Simulation summary

Within HSE06, NbNiPt (C2/c) is found to have a formation energy per atom of -0.53 eV atom⁻¹. ZrSc₂Ba₃O₉ (P3̄m1, trigonal) (+3% biaxial strain in the (11-20) plane) was studied in HSEsol+SOC, where its calculated VBM–CBM gap equals 0.00 eV. Within TPSS, iron (Fm3̄m, cubic) (at 5 GPa) (remark: doubtful) is found to have a V/N of 9.8 Å^3/atom. Experimentally, Fe (Fm-3m) at ambient pressure has a volume of 11.58 Å³/atom (diffraction). BAl₃Sb₄ (R3m, rhombohedral) was studied in HSE06, where its V/N equals 26.5 Å^3/atom. Within PET-OMat-S (machine-learned potential), AlGaCd₂Ca (C2, monoclinic) is found to have an ω_max(Γ) of the simulation cell of 250.7 cm-1. GeP2 (Pa-3) (at 4 GPa) was studied in HSE06 (remark: without LO-TO splitting), where its highest phonon wavenumber at q = 0 (without LO–TO splitting) equals 510 cm-1. Within LDA, ordered GaTe₀.₅S₀.₅ (R3m, rhombohedral) is found to have a lowest Γ-point phonon frequency excluding acoustic modes (imaginary reported as negative) of 73.58 cm-1. SrCaAs2 (P-6m2) was studied in HSE06, where its calculated VBM–CBM gap equals 0.42 eV. cubic LaFeO3 (Pm-3m) was studied in r2SCAN, where its V/N equals 11.8 Å^3/atom. In experiments on LaFeO3 (Pnma), the volume is 12.11 Å³/atom (diffraction). Co₄Cr₃Ge₂ (P3̄m1, trigonal) was studied in PBEsol (remark: without LO-TO splitting), where its highest phonon wavenumber at q = 0 (without LO–TO splitting) equals 300 cm-1. Within HSE03, CuLuSrSe₃ (Cmcm, orthorhombic) is found to have a calculated VBM–CBM gap of 1.81 eV. Within r2SCAN, NiTiSrAs₂ (I4̄m2, tetragonal) (remark: without LO-TO splitting) is found to have a highest phonon wavenumber at q = 0 (without LO–TO splitting) of 316 cm-1. SnHgCu₂Se₂Te₂ (Fmm2, orthorhombic) (-1% uniaxial strain along [010]) was studied in r2SCAN, where its distance from copper to the furthest atom in its first coordination sphere equals 2.558 Å and its average Poisson strain equals 0.320 %. Within r2SCAN, Ca2AlGa3Te8 (Pm) (remark: doubtful) is found to have a low-frequency dielectric constant of 14.7. Within PET-OMAD-S+D3(BJ) (machine-learned potential), 2H-tungsten diselenide (P6₃/mmc, hexagonal) is found to have an average κ_L at room temperature of 41.79 W m-1 K-1, a κ_ph(300 K) perpendicular to the c axis of 60.19 W m-1 K-1, a phonon thermal conductivity along the c-axis at room temperature of 4.994 W m-1 K-1 and an orientation-averaged phonon thermal conductivity at room temperature for isotopically pure material of 45.97 W m-1 K-1. In experiments on it, the thermal conductivity is 2.2 W/(m K) (along c, 295 K, time-domain thermoreflectance), the thermal conductivity is 40 W/(m K) (in the basal plane, 295 K, time-domain thermoreflectance) and the thermal conductivity is 2.45 W/(m K) (along c, 295 K, time-domain thermoreflectance). Within PBEsol, FrGe₂F₅ (I4/mmm, tetragonal) is found to have a direction-averaged hole mass m_h (harmonic mean) of 0.542 m_0. Within r2SCAN, InAlBAs3 (P3m1) is found to have a lowest Γ-point phonon frequency excluding acoustic modes (imaginary reported as negative) of 49.17 cm-1. LuZr3 (P4/mmm) was studied in PET-OMat-S (machine-learned potential), where its elastic stiffness constant C44 equals 35.26 GPa, its Voigt-Reuss-Hill Poisson ratio ν_VRH equals 0.345, its isotropic aggregate V_P equals 3.615 km/s, its transverse wave speed c_T in a polycrystalline solid equals 1.758 km/s and its θ_D from elastic constants equals 202.5 K. PdTaGeSi (Pmn2₁, orthorhombic) was studied in r2SCAN, where its θ_D from elastic constants equals 293.7 K. Bi₂Sc₃Se (C2/m, monoclinic) was studied in LDA, where its density of states N(E) averaged over approximately E_F ± 0.4 eV equals 0.418 states/eV per atom. RhY₂Si₂ (P4/mbm, tetragonal) was studied in r2SCAN, where its density of states N(E) averaged over approximately E_F ± 0.2 eV equals 0.475 states/eV per atom. Within PET-MAD-S 1.6 (machine-learned potential), ordered ZnS₀.₂₅Se₀.₅Te₀.₂₅ (Pmm2, orthorhombic) (+1.2% shear strain between [100] and [010]) is found to have a lowest Γ-point phonon frequency excluding acoustic modes (imaginary reported as negative) of 55.82 cm-1. Within optPBE-vdW, Cd₅ZnSe₆ (C2, monoclinic) is found to have a density of states N(E) averaged over approximately E_F ± 0.4 eV of 0.091 states/eV per atom and a ZnSe–CdSe mixing energy (P6222 endmembers as reference) of 5.399 meV/atom. Within r2SCAN+D3(BJ), CdAgNaS₂ (P3m1, trigonal) (remark: doubtful: it includes the strain energy of another functional's geometry) is found to have a formation energy per atom of -0.79 eV atom⁻¹.